Calculations on Al1 Co1 Cu2 (space group P4mm) with GGA-PBEsol yield a lattice constant a of 2.902 Å and a lattice constant c of 5.460 Å.

With PET-MAD-S 1.6 (machine-learned potential), we obtain for As1 Ba1 P1 Rh2 (space group I4mm) (remark: without LO-TO splitting) a highest zone-center phonon frequency of 331 cm⁻¹.

Calculations on a sheet of TlIn2I3 with HSE06 yield a computed band gap of 2.90 eV.

Calculations on yttrium niobate (space group P21/c) with SevenNet-0+D3(BJ) (machine-learned potential) yield a formation energy of -3.07 eV per atom.

With WC, we obtain for Ru2 Ta1 V1 (space group P4/mmm) a density of states within about 0.2 eV of the Fermi level of 0.964 states/eV per atom and a mean Fermi velocity of 3.470 10⁵ m/s.

Calculations on the (100) surface of La2Sb (space group I4/mmm) (9.1 Å film) with SevenNet-0 (machine-learned potential) yield a surface energy of 0.51 J/m².

With HSE06@PBE, we obtain for a sheet of alpha-GeSe (space group Pnma) (4 layers) an electron affinity of 3.51 eV. Experimentally, GeSe (Pnma) has an electron affinity of 4.27 eV (ionisation energy less the band gap).

With optB86b-vdW, we obtain for a neutral S vacancy (site 2 of 2) in Ga2Se2S (space group P1) (30-atom cell, from the pure elements) (remark: doubtful: it includes the strain energy of another functional's geometry) a formation energy of 2.98 eV.

Calculations on the (001) facet of Nb1 P1 S1 (space group Immm) (6.0-Å-thick slab) with GGA-PBE yield a mean distance to the nearest neighbour of 2.452 Å, a distance between the film's outermost nuclei of 4.803 Å and a shortest distance between two atoms of 2.238 Å.

Calculations on the neutral point defect Ru_Rh in Al2 Rh1 Ru3 Ti2 (space group I-4m2) (32-atom supercell) with GGA-PBE (remark: doubtful) yield a density of states within about 0.4 eV of the Fermi level of 0.497 states/eV per atom.

Calculations on the (100) facet of N1 Ru1 W1 (space group P4/nmm) (4.2-Å-thick slab) with PBE+rVV10L yield a work function of 4.73 eV.

Calculations on the (110) facet of Mo1 Ta1 W1 (space group Fmm2) (3.9-Å-thick slab) with GGA-PBE yield a surface energy of 3.07 J/m².

With GGA-PBE, we obtain for the (110) facet of vacancy-ordered double perovskite cesium hexabromoplatinate (3.9-Å-thick slab) an electron affinity of 4.39 eV.

With GGA-PBEsol, we obtain for 4H-niobium diselenide (remark: doubtful) a density of states within about 0.4 eV of the Fermi level of 0.703 states/eV per atom.

Calculations on FePtGa2 (space group P4/mmm) with GGA-PBEsol yield an elastic constant C44 of 77.04 GPa and a Poisson's ratio (Hill average) of 0.376.

With GGA-PBE, we obtain for the (010) facet of N3 V1 W2 (space group Amm2) (8.5-Å-thick slab) a mean distance to the nearest neighbour of 2.087 Å, a distance between the film's outermost nuclei of 7.051 Å and a shortest distance between two atoms of 1.972 Å.